Calculated properties

NiRhTeO₆ (P4₂nm, tetragonal)
functional: r2SCAN+U
cell volume per atom: 11 Å³/atom

Ba₂(HF)₃(AsF₆)(BF₄)₂F (P6₃/mmc, hexagonal)
functional: DFT (r2SCAN)
cell volume per atom: 14 Å³/atom

BaSrPdO₃ (C2/m, monoclinic)
functional: DFT (r2SCAN)
cell volume per atom: 16 Å³/atom

InMo3Te3 (P63/m)
functional: r2SCAN+rVV10
cell volume per atom: 25 Å³/atom

SbSiSe₃ (R-3, rhombohedral)
functional: r2SCAN+rVV10
cell volume per atom: 26 Å³/atom

Li₃SrMnN₃ (R-3, rhombohedral)
functional: DFT (r2SCAN)
cell volume per atom: 12 Å³/atom
observed: volume 11.82 Å³/atom (diffraction)

Sr4Ru4O11 (P1)
functional: DFT (r2SCAN)
cell volume per atom: 13 Å³/atom

Na₅PuO₆ (C2/m, monoclinic)
functional: DFT (r2SCAN)
cell volume per atom: 13 Å³/atom

CaFe₂Sb₂(PO₄)₆ (R-3, rhombohedral)
functional: r2SCAN+U
cell volume per atom: 13 Å³/atom

NiZr₆Cl₁₅ (Im-3m, cubic)
functional: DFT (r2SCAN)
cell volume per atom: 25 Å³/atom

rock-salt europium monotelluride (Fm-3m, cubic)
functional: r2SCAN+rVV10
cell volume per atom: 34 Å³/atom
observed: volume 35.68 Å³/atom (diffraction)

MgVP₄O₁₂ (C2/c, monoclinic)
functional: r2SCAN+U
cell volume per atom: 12 Å³/atom

vanadyl arsenate (P2₁/c, monoclinic)
functional: r2SCAN+rVV10
cell volume per atom: 12 Å³/atom
observed: volume 11.92 Å³/atom (298 K, diffraction)

BaZrTeO₆ (P-31c, trigonal)
functional: DFT (r2SCAN)
cell volume per atom: 16 Å³/atom

Ba₃InB₉O₁₈ (P6₃/m, hexagonal)
functional: DFT (r2SCAN)
cell volume per atom: 12 Å³/atom

β-disilver telluride (P2₁/c, monoclinic)
functional: DFT (r2SCAN)
cell volume per atom: 23 Å³/atom
observed: volume 22.61 Å³/atom (diffraction)

delta-molybdenum mononitride (P6₃mc, hexagonal)
functional: DFT (r2SCAN)
cell volume per atom: 10 Å³/atom
observed: volume 10.01 Å³/atom (diffraction)

BaSr₄Au₂O₈ (I4/mmm, tetragonal)
functional: DFT (r2SCAN)
cell volume per atom: 16 Å³/atom

C₅H₈O₅ (C2, monoclinic)
functional: r2SCAN+rVV10
cell volume per atom: 9 Å³/atom
observed: volume 9.06 Å³/atom (173 K, diffraction)

sulfospurrite (calcium silicosulfate)
functional: DFT (r2SCAN)
cell volume per atom: 13 Å³/atom
observed: volume 13.44 Å³/atom (diffraction)

lithium hexafluoroplatinate(IV) (P4₂/mnm, tetragonal)
functional: DFT (r2SCAN)
cell volume per atom: 11 Å³/atom
observed: volume 10.93 Å³/atom (150 K, diffraction)

CuPt₂F₁₂ (P-1, triclinic)
functional: r2SCAN+rVV10
cell volume per atom: 12 Å³/atom

cobalt pentlandite (Co₉S₈)
functional: DFT (r2SCAN)
cell volume per atom: 14 Å³/atom
observed: volume 14.39 Å³/atom (diffraction)

BaCe2ZnS5 (I4/mcm)
functional: DFT (r2SCAN)
cell volume per atom: 24 Å³/atom
observed: volume 23.74 Å³/atom (diffraction)

Ag2InBS4 (I-4)
functional: DFT (r2SCAN)
cell volume per atom: 20 Å³/atom

BaNi(SO₄)₂ (C2/m, monoclinic)
functional: r2SCAN+U
cell volume per atom: 14 Å³/atom

Ba₂Lu₂O₅ (Ima2, orthorhombic)
functional: DFT (r2SCAN)
cell volume per atom: 18 Å³/atom

Ba₂GdMoO₆ (C2/m, monoclinic)
functional: r2SCAN+U
cell volume per atom: 15 Å³/atom

TlScSe2 (R-3m)
functional: r2SCAN+rVV10
cell volume per atom: 26 Å³/atom

SnMoO₂ (P2/c, monoclinic)
functional: r2SCAN+U+rVV10
cell volume per atom: 15 Å³/atom

Ba₂GaNbO₆ (Fm-3m, cubic)
functional: DFT (r2SCAN)
cell volume per atom: 13 Å³/atom

Mg(ClO₃)₂·2H₂O (P2₁/c, monoclinic)
functional: r2SCAN+rVV10
cell volume per atom: 11 Å³/atom